At the PBE level, AgPd6AuSn4 (C2/m) (remark: doubtful: it includes the strain energy of another functional's geometry) shows an E_form of -0.4 eV per atom. According to GFN1-xTB (tight binding), Si3Ge2Sn (P3m1) (biaxially strained by +1% in the (0001) plane) (remark: without LO-TO splitting) has an ω_max(Γ) of 449 cm⁻¹. As measured, ZrN (Fm-3m) has a plasma energy of 8.08 eV (film, Drude-Lorentz fit to a published dielectric function). According to PBE, rocksalt zirconium(III) nitride (Fm-3m) (at 7.5 GPa) has a density of states N(E) averaged over approximately E_F ± 0.2 eV of 0.330 states/eV per atom, a mean carrier speed at the Fermi energy of 10.24 10⁵ m/s, a ħω_p (directional average) of 8.877 eV and a bulk resistivity × MFP, directional mean of 6.628 10⁻¹⁶ Ω m². As measured, ScN (Fm-3m) has a bulk modulus of 221 GPa (powder, synchrotron XRD in a diamond anvil cell to 53.9 GPa). At the SevenNet-0 (machine-learned potential) level, cubic scandium(III) nitride shows a bulk modulus B_0 of 174 GPa. At the PET-OMat-S (machine-learned potential) level, Zr3CN2 (C2/m) shows an average volume per atom of 12 Å³/atom. According to LDA, HfNi12Ga3 (P4/mmm) (remark: doubtful) has a density of states N(E) averaged over approximately E_F ± 0.4 eV of 0.761 states/eV per atom and a near-E_F spin polarization of -11.74 %. According to r2SCAN, GeSi2O6 (C222) (-1% uniaxial strain along [001]) has an average volume per atom of 15 Å³/atom. According to PBE, ScAlO3 (scandium orthoaluminate) (R32) (biaxially strained by +0.75% in the (10-10) plane) has an elastic strain energy of 1.165 meV per atom and an avg. in-plane stress (+ = tension) of 2.595 GPa. At the PBE level, Cu6PtGa (P4/mmm) (biaxially strained by -1% in the (110) plane) shows a density of states N(E) averaged over approximately E_F ± 0.2 eV of 0.355 states/eV per atom, an elastic strain energy of 1.892 meV per atom and an avg. in-plane stress (+ = tension) of -2.196 GPa. At the PBE level, SnGeSeTe (R3m) shows an E_form of -0.3 eV per atom. In the lab, YTaO4 (C2/c) shows a highest zone-centre phonon of 825 cm⁻¹ (powder, Raman at room temperature). At the SevenNet-0 (machine-learned potential) level, YTaO4 (Pmn21) (remark: without LO-TO splitting) shows an ω_max(Γ) of 940 cm⁻¹. At the PET-OMat-S (machine-learned potential) level, TiCo2NiSi2 (Pmc2_1) (ε_[100] = -3%, uniaxial) shows an average volume per atom of 12 Å³/atom. According to PET-OMat-S (machine-learned potential), Ti4Si3Ge (Pmmm) has an average volume per atom of 15 Å³/atom. According to r2SCAN, TaMoPt4Si6 (Pm) (+1.6% uniaxial strain along [001]) has a density of states N(E) averaged over approximately E_F ± 0.4 eV of 0.221 states/eV per atom. At the PBEsol level, ScCu2GaO4 (P-3m1) (at the lattice parameters of ScCu2InO4) shows a calculated band gap of 0.7 eV. At the LAK level, ordered Sc0.5In0.5N (P4/mmm) (remark: without LO-TO splitting) shows an ω_max(Γ) of 521 cm⁻¹.